Simulation summary

Formula  Symmetry  Case  Theory  Remark  Result  experiment
Li2TiGeO5  P4/nmm  -  LDA  -  hole mass (harmonic mean over directions) 1.470 m_e  -
MoCo2Ge  Fm-3m  -  vdW-DF-cx  -  density of states within about 0.2 eV of the Fermi level 1.772 states/eV per atom; mean Fermi velocity 1.636 10⁵ m/s; spin polarisation near the Fermi level -35.08 %; largest spin moment on one atom 0.730 μB  -
Hf3Nb3Al2C4  P-3m1  +0.75% uniaxial strain along [0001]  GGA-PBE  -  volume 15 Å³ per atom  -
4H-gold  -  -0.75% uniaxial strain along [0001]  RPBE  -  volume 19 Å³ per atom  unstrained Au (Fm-3m): volume = 16.96 Å³/atom (diffraction)
Ge5Si3  Cm  +1% biaxial strain in the (001) plane  Tersoff (force field)  -  volume 22 Å³ per atom  -
Mn2SeTe  P4/mmm  -  MACE-MPA-0 (machine-learned potential)  not the ground state  lowest optical phonon at the zone centre (negative if imaginary) 31.94 cm⁻¹  -
CdZnW2O8  P2  +1.5% shear strain between [001] and [010]  GGA-PBEsol  -  mean distance to the nearest neighbour 1.894 Å; shortest distance from O to its first shell of neighbours 1.798 Å; longest distance from O to its first shell of neighbours 2.425 Å  -
Cu3AuCl4  I4/mmm  -  GGA-PBE  -  computed band gap 0.0 eV  -